First-principles data

Na2MoO4 (Fd-3m), start: r²SCAN by G₀W₀@r²SCAN → minimum direct band gap Eg (G0W0 on r2SCAN) 7.51 eV, minimum direct gap minus fundamental gap from G0W0 on top of r2SCAN 0.04 eV; vs expt.: optical gap 4.57 eV (absorption edge from [F(R)hv]^2 plot, UV-Vis diffuse reflectance)
AlAcO₃ (Pm3̄m, cubic) by G₀W₀@r²SCAN → minimum direct band gap Eg (G0W0 on r2SCAN) 6.24 eV, minimum direct gap minus fundamental gap from G0W0 on top of r2SCAN 0.00 eV
ordered Sr₀.₂₅Ca₀.₇₅O (Pm3̄m, cubic) by G₀W₀@r²SCAN → minimum direct band gap Eg (G0W0 on r2SCAN) 6.10 eV, minimum direct gap minus fundamental gap from G0W0 on top of r2SCAN 0.00 eV
BeZnS₂ (Pmc2₁, orthorhombic), start: r²SCAN by G₀W₀@r²SCAN → minimum direct band gap Eg (G0W0 on r2SCAN) 5.04 eV, minimum direct gap minus fundamental gap from G0W0 on top of r2SCAN 0.06 eV
Li2BeO2 (I-42d) by G₀W₀@r²SCAN → minimum direct band gap Eg (G0W0 on r2SCAN) 9.05 eV, minimum direct gap minus fundamental gap from G0W0 on top of r2SCAN 0.00 eV
Li2PdO2 (Immm) by G₀W₀@r²SCAN → minimum direct band gap Eg (G0W0 on r2SCAN) 3.77 eV, minimum direct gap minus fundamental gap from G0W0 on top of r2SCAN 0.42 eV
SrBNCl₂ (P321, trigonal) by G₀W₀@r²SCAN → minimum direct band gap Eg (G0W0 on r2SCAN) 5.68 eV, minimum direct gap minus fundamental gap from G0W0 on top of r2SCAN 0.00 eV
perovskite SnCaO₃, start: r²SCAN by G₀W₀@r²SCAN → minimum direct band gap Eg (G0W0 on r2SCAN) 4.87 eV, minimum direct gap minus fundamental gap from G0W0 on top of r2SCAN 0.11 eV
BPSe₂S₂ (P4̄, tetragonal) by G₀W₀@r²SCAN → minimum direct band gap Eg (G0W0 on r2SCAN) 2.96 eV
InYF₆ (P6̄, hexagonal), start: r²SCAN by G₀W₀@r²SCAN → minimum direct band gap Eg (G0W0 on r2SCAN) 9.10 eV, minimum direct gap minus fundamental gap from G0W0 on top of r2SCAN 0.14 eV
BeBaSiO₄ (P6₃, hexagonal) by G₀W₀@r²SCAN → minimum direct band gap Eg (G0W0 on r2SCAN) 7.69 eV, minimum direct gap minus fundamental gap from G0W0 on top of r2SCAN 0.13 eV
CdCs₂S₂ (I4/mmm, tetragonal) by G₀W₀@r²SCAN → minimum direct band gap Eg (G0W0 on r2SCAN) 3.94 eV, minimum direct gap minus fundamental gap from G0W0 on top of r2SCAN 0.00 eV
Li5AlO4 (Pmmn) by G₀W₀@r²SCAN → minimum direct band gap Eg (G0W0 on r2SCAN) 8.42 eV, minimum direct gap minus fundamental gap from G0W0 on top of r2SCAN 0.05 eV
ordered In₀.₅Al₀.₅S (P2₁/c, monoclinic), start: r²SCAN by G₀W₀@r²SCAN → minimum direct band gap Eg (G0W0 on r2SCAN) 2.69 eV, minimum direct gap minus fundamental gap from G0W0 on top of r2SCAN 0.12 eV
NaRbCO₃ (P6₃/mmc, hexagonal) by G₀W₀@r²SCAN → minimum direct band gap Eg (G0W0 on r2SCAN) 7.86 eV, minimum direct gap minus fundamental gap from G0W0 on top of r2SCAN 0.00 eV
Sr₃BN₃ (P4/mmm, tetragonal), start: r²SCAN by G₀W₀@r²SCAN → minimum direct band gap Eg (G0W0 on r2SCAN) 1.60 eV, minimum direct gap minus fundamental gap from G0W0 on top of r2SCAN 0.01 eV
NaCl-type LiH, start: r²SCAN by G₀W₀@r²SCAN → minimum direct band gap Eg (G0W0 on r2SCAN) 5.46 eV, minimum direct gap minus fundamental gap from G0W0 on top of r2SCAN 0.00 eV
YBi2O4Cl (P4/mmm), start: r²SCAN by G₀W₀@r²SCAN → minimum direct band gap Eg (G0W0 on r2SCAN) 3.10 eV, minimum direct gap minus fundamental gap from G0W0 on top of r2SCAN 0.24 eV
PdLi₂O₃ (C2/m, monoclinic) by G₀W₀@r²SCAN → minimum direct band gap Eg (G0W0 on r2SCAN) 3.25 eV, minimum direct gap minus fundamental gap from G0W0 on top of r2SCAN 0.11 eV; vs expt.: band gap 2.29 eV (UV-vis diffuse reflectance)
BaB₂O₅H₂ (P2/c, monoclinic) by G₀W₀@r²SCAN → minimum direct band gap Eg (G0W0 on r2SCAN) 8.01 eV, minimum direct gap minus fundamental gap from G0W0 on top of r2SCAN 0.00 eV
Be₃BaO₄ (P6₃22, hexagonal) by G₀W₀@r²SCAN → minimum direct band gap Eg (G0W0 on r2SCAN) 6.90 eV, minimum direct gap minus fundamental gap from G0W0 on top of r2SCAN 0.18 eV
2H-AlAuO₂ (P6₃/mmc, hexagonal), start: r²SCAN by G₀W₀@r²SCAN → minimum direct band gap Eg (G0W0 on r2SCAN) 2.72 eV, minimum direct gap minus fundamental gap from G0W0 on top of r2SCAN 0.82 eV
cubic ZnS, start: r²SCAN by G₀W₀@r²SCAN → minimum direct band gap Eg (G0W0 on r2SCAN) 3.73 eV, minimum direct gap minus fundamental gap from G0W0 on top of r2SCAN 0.00 eV; vs expt.: band gap 3.54 eV (β, 300 K)
2H-SiC (P6₃mc, hexagonal), start: r²SCAN by G₀W₀@r²SCAN → minimum direct band gap Eg (G0W0 on r2SCAN) 5.40 eV, minimum direct gap minus fundamental gap from G0W0 on top of r2SCAN 1.89 eV; vs expt.: SiC (cubic, F-43m): smallest direct gap 6.0 eV (300 K)
Ba3AlN3 (P63/m), start: r²SCAN by G₀W₀@r²SCAN → minimum direct band gap Eg (G0W0 on r2SCAN) 1.10 eV, minimum direct gap minus fundamental gap from G0W0 on top of r2SCAN 0.07 eV
RbYS₂O₈ (P3̄m1, trigonal) by G₀W₀@r²SCAN → minimum direct band gap Eg (G0W0 on r2SCAN) 9.06 eV, minimum direct gap minus fundamental gap from G0W0 on top of r2SCAN 0.02 eV
IrBO₃ (R3̄c, rhombohedral), start: r²SCAN by G₀W₀@r²SCAN → minimum direct band gap Eg (G0W0 on r2SCAN) 3.48 eV, minimum direct gap minus fundamental gap from G0W0 on top of r2SCAN 0.00 eV
Zn3AsI3 (Amm2), start: r²SCAN by G₀W₀@r²SCAN → minimum direct band gap Eg (G0W0 on r2SCAN) 2.64 eV, minimum direct gap minus fundamental gap from G0W0 on top of r2SCAN 0.00 eV
Al4GeAs4O18 (Cmm2) by G₀W₀@r²SCAN → minimum direct band gap Eg (G0W0 on r2SCAN) 3.97 eV, minimum direct gap minus fundamental gap from G0W0 on top of r2SCAN 0.00 eV